Simulation summary

1. barium zinc oxysulfide (space group Cmcm, no. 63): DFT-PBEsol static dielectric constant κ 16.5
2. cesium hexabromoselenate (space group Fm3̄m, no. 225), -1% biaxial strain in the (001) plane: DFT-PBEsol static dielectric constant κ 8.2
3. Ge₂ZrSnO₆ (space group R3m, no. 160), at 9 GPa: DFT-PBEsol static dielectric constant κ 15.3
4. AlSb (space group F-43m), +1.5% biaxial strain in the (001) plane: DFT (LDA) static dielectric constant κ 13.4; vs measured: unstrained AlSb (F-43m): static permittivity = 12.04